[DFT-r2SCAN] Zr2ON2 in Fddd, no spin: volume = 14 Å³ per atom
[r2SCAN+rVV10] BeP2O6 in C2/m: volume = 15 Å³ per atom; vs measured: BeP2O6 (P21/c): volume 11.51 Å³/atom (diffraction)